Computed values

Calculations on Sc2Ni2BiSb (space group Pm) with r2SCAN yield a bulk/shear modulus ratio of 1.57, a longitudinal elastic wave velocity (v$_{l}$) of 5.04 km s⁻¹, a transverse speed of sound of 2.96 km s⁻¹, an average speed of sound of 3.28 km s⁻¹, a Debye temperature of 364 K and a theoretical minimum κ$_{L}$ of 0.85 W m⁻¹ K⁻¹.
Calculations on cesium tetrafluoroaluminate (space group P$\bar{6}$2m) with r2SCAN yield a bulk/shear modulus ratio of 1.62, a longitudinal elastic wave velocity (v$_{l}$) of 4.19 km s⁻¹, a transverse speed of sound of 2.44 km s⁻¹, an average speed of sound of 2.71 km s⁻¹, a Debye temperature of 320 K and a theoretical minimum κ$_{L}$ of 0.79 W m⁻¹ K⁻¹.
With r2SCAN+rVV10, we obtain for K$_{2}$GeAs$_{2}$ (space group Ibam) a bulk/shear modulus ratio of 2.30, a longitudinal elastic wave velocity (v$_{l}$) of 3.41 km s⁻¹, a transverse speed of sound of 1.79 km s⁻¹, an average speed of sound of 2.00 km s⁻¹, a Debye temperature of 191 K and a theoretical minimum κ$_{L}$ of 0.40 W m⁻¹ K⁻¹.
Calculations on V2FeB2 (space group Immm) with r2SCAN (remark: metallic, and in good metals electrons carry most of the heat) yield a bulk/shear modulus ratio of 1.35, a longitudinal elastic wave velocity (v$_{l}$) of 9.04 km s⁻¹, a transverse speed of sound of 5.52 km s⁻¹, an average speed of sound of 6.10 km s⁻¹, a Debye temperature of 860 K and a theoretical minimum κ$_{L}$ of 2.5 W m⁻¹ K⁻¹.
Calculations on MgZrN2 (space group R-3m) with r2SCAN yield a bulk/shear modulus ratio of 1.42, a longitudinal elastic wave velocity (v$_{l}$) of 8.42 km s⁻¹, a transverse speed of sound of 5.07 km s⁻¹, an average speed of sound of 5.61 km s⁻¹, a Debye temperature of 741 K and a theoretical minimum κ$_{L}$ of 2.0 W m⁻¹ K⁻¹.
Calculations on ZnPd$_{4}$La$_{2}$Si$_{3}$ (space group P$\bar{4}$m2) with r2SCAN (remark: metallic, and in good metals electrons carry most of the heat) yield a bulk/shear modulus ratio of 3.47, a longitudinal elastic wave velocity (v$_{l}$) of 4.73 km s⁻¹, a transverse speed of sound of 2.16 km s⁻¹, an average speed of sound of 2.43 km s⁻¹, a Debye temperature of 274 K and a theoretical minimum κ$_{L}$ of 0.72 W m⁻¹ K⁻¹.
With r2SCAN, we obtain for Ti3PN2 (space group P63/mmc) (remark: metallic, and in good metals electrons carry most of the heat) a bulk/shear modulus ratio of 1.72, a longitudinal elastic wave velocity (v$_{l}$) of 9.04 km s⁻¹, a transverse speed of sound of 5.18 km s⁻¹, an average speed of sound of 5.75 km s⁻¹, a Debye temperature of 765 K and a theoretical minimum κ$_{L}$ of 2.2 W m⁻¹ K⁻¹.
Calculations on Mn3Ge2 (space group R-3m) with r2SCAN (remark: metallic, and in good metals electrons carry most of the heat) yield a bulk/shear modulus ratio of 1.03, a longitudinal elastic wave velocity (v$_{l}$) of 4.93 km s⁻¹, a transverse speed of sound of 3.21 km s⁻¹, an average speed of sound of 3.51 km s⁻¹, a Debye temperature of 424 K and a theoretical minimum κ$_{L}$ of 1.0 W m⁻¹ K⁻¹.
Calculations on Ta$_{3}$TeI$_{7}$ (space group P6$_{3}$mc) with r2SCAN+rVV10 yield a bulk/shear modulus ratio of 1.59, a longitudinal elastic wave velocity (v$_{l}$) of 2.70 km s⁻¹, a transverse speed of sound of 1.58 km s⁻¹, an average speed of sound of 1.75 km s⁻¹, a Debye temperature of 164 K and a theoretical minimum κ$_{L}$ of 0.32 W m⁻¹ K⁻¹.
Calculations on sodium tellurate dihydrate (space group C2/c) with r2SCAN+rVV10 yield a bulk/shear modulus ratio of 1.73, a longitudinal elastic wave velocity (v$_{l}$) of 4.75 km s⁻¹, a transverse speed of sound of 2.71 km s⁻¹, an average speed of sound of 3.01 km s⁻¹, a Debye temperature of 416 K and a theoretical minimum κ$_{L}$ of 1.2 W m⁻¹ K⁻¹.
Calculations on SrAgSb (space group P63/mmc) with r2SCAN+rVV10 yield a bulk/shear modulus ratio of 1.54, a longitudinal elastic wave velocity (v$_{l}$) of 3.84 km s⁻¹, a transverse speed of sound of 2.27 km s⁻¹, an average speed of sound of 2.51 km s⁻¹, a Debye temperature of 246 K and a theoretical minimum κ$_{L}$ of 0.51 W m⁻¹ K⁻¹. Experimentally, SrAgSb (P63/mmc) has a longitudinal speed of sound of 3.803 km/s (polycrystal, 295 K, ultrasonic pulse), a transverse speed of sound of 2.236 km/s (polycrystal, 295 K, ultrasonic pulse) and a Debye temperature of 243 K (polycrystal, from elastic constants, from room-temperature ultrasonic sound velocities).
With r2SCAN, we obtain for ZnPt$_{3}$Y$_{2}$Ge$_{4}$ (space group P$\bar{4}$m2) (remark: metallic, and in good metals electrons carry most of the heat) a bulk/shear modulus ratio of 3.77, a longitudinal elastic wave velocity (v$_{l}$) of 4.19 km s⁻¹, a transverse speed of sound of 1.86 km s⁻¹, an average speed of sound of 2.09 km s⁻¹, a Debye temperature of 237 K and a theoretical minimum κ$_{L}$ of 0.63 W m⁻¹ K⁻¹.